WSSe (P$\bar{6}$m2, No. 187)
functional: r2SCAN+rVV10
volume: 19.3 Å³/atom

ordered Ge$_{1.5}$SnSi$_{0.5}$N$_{4}$ (Pm, No. 6)
functional: PBEsol+D3
volume: 13.4 Å³/atom

Ge2SnSiO8 (P-1)
functional: MACE-MPA-0 (machine-learned potential)
volume: 9.9 Å³/atom

ordered ZnS$_{0.75}$Se$_{0.25}$ (Amm2, No. 38)
functional: MACE-MPA-0 (machine-learned potential)
volume: 21.1 Å³/atom

Zr$_{3}$CN$_{2}$ (I4/mmm, No. 139)
functional: PET-MAD-S 1.6 (machine-learned potential)
volume: 12.5 Å³/atom

ordered VMo$_{4}$Ge$_{1.5}$Si$_{1.5}$ (C2, No. 5)
functional: PET-OMat-S (machine-learned potential)
volume: 14.5 Å³/atom

CdI2-type FeBr2 (P-3m1)
functional: rev-vdW-DF2
volume: 24.2 Å³/atom
expt.: volume 25.63 Å³/atom (293 K, diffraction)

tin platinum sulfide SnPt$_{3}$S$_{8}$ (P$\bar{3}$m1, No. 164)
functional: PBE+D3(BJ)
volume: 18.6 Å³/atom

TaW2Mo2 (C2/m)
functional: EAM (force field)
volume: 16.2 Å³/atom

ordered Sn$_{0.5}$Si$_{0.5}$C (P6$_{3}$mc, No. 186)
functional: MACE-MPA-0 (machine-learned potential)
volume: 13.6 Å³/atom

ordered Hf$_{0.5}$Ti$_{0.5}$Si$_{2}$ (Amm2, No. 38)
functional: PET-OMAD-S (machine-learned potential)
volume: 14.9 Å³/atom

Zn$_{2}$Cd$_{4}$Te$_{5}$S (P1, No. 1)
functional: PET-MAD-S 1.6+D3(BJ) (machine-learned potential)
volume: 30.4 Å³/atom

Nb$_{3}$CN$_{2}$ (Amm2, No. 38)
functional: PET-OMat-S (machine-learned potential)
volume: 11.9 Å³/atom

Al6Ga2Te3Se5 (Pm)
functional: r2SCAN+D3(BJ)
volume: 27.1 Å³/atom

ordered Cs$_{0.5}$Li$_{1.5}$S (P$\bar{3}$m1, No. 164)
functional: PET-OMat-S (machine-learned potential)
volume: 33.6 Å³/atom

Pb3Sn3S3Te2Se (Cm)
functional: r2SCAN+rVV10
volume: 28.3 Å³/atom

ordered Mo$_{0.5}$W$_{0.5}$CrSi$_{4}$ (P$\bar{1}$, No. 2)
functional: r2SCAN+rVV10
volume: 12.5 Å³/atom

indium oxide In$_{2}$O$_{3}$ (C2/m, No. 12)
functional: DFT-PBEsol
volume: 13.2 Å³/atom
expt.: In2O3 (R-3c): volume 12.61 Å³/atom (diffraction)

awaruite (Ni$_{3}$Fe)
functional: DFT-r2SCAN
volume: 10.8 Å³/atom
expt.: volume 11.14 Å³/atom (diffraction)

ordered TiSi$_{0.5}$Ge$_{0.5}$ (P2/m, No. 10)
functional: PET-MAD-S 1.6 (machine-learned potential)
volume: 15.2 Å³/atom

cadmium oxide CdO (P4$_{2}$/mmc, No. 131)
functional: PET-OMat-S (machine-learned potential)
volume: 16.8 Å³/atom
expt.: CdO (Fm-3m): volume 12.95 Å³/atom (diffraction)

AlInS$_{2}$O (C2, No. 5)
functional: MACE-MPA-0 (machine-learned potential)
volume: 17.4 Å³/atom

MgZnO2 (P-4m2)
functional: DFT-PBE
volume: 12.2 Å³/atom

Ba2SrHfTi2O9 (Cmmm)
functional: MACE-MPA-0 (machine-learned potential)
volume: 13.4 Å³/atom

vanadium niobium oxide VNbO$_{4}$ (P2$_{1}$/c, No. 14)
functional: DFT-PBEsol
volume: 10.8 Å³/atom

dhcp Co (P6$_{3}$/mmc, No. 194)
functional: PET-OMat-S (machine-learned potential)
volume: 10.8 Å³/atom
expt.: Co (Fm-3m): volume 11.13 Å³/atom (291 K, diffraction)

lithium fluoride LiF
functional: DFT-PBEsol
volume: 8.0 Å³/atom
expt.: volume 8.17 Å³/atom (diffraction)

ruthenium tungsten oxide RuWO$_{5}$ (Amm2, No. 38)
functional: DFT-PBEsol
volume: 12.8 Å³/atom

ordered K$_{0.25}$Rb$_{0.75}$NaTe (P$\bar{4}$3m, No. 215)
functional: DFT-PBEsol
volume: 40.8 Å³/atom

tantalum zirconium titanium silicide TaZrTi$_{2}$Si$_{4}$ (Pm, No. 6)
functional: PET-OMat-S (machine-learned potential)
volume: 15.7 Å³/atom

Al5GaPAs2Sb3 (Pm)
functional: DFT (LDA)
volume: 24.7 Å³/atom

PdNi$_{2}$CoGe$_{2}$Si$_{2}$ (Pm, No. 6)
functional: DFT-PBEsol
volume: 13.3 Å³/atom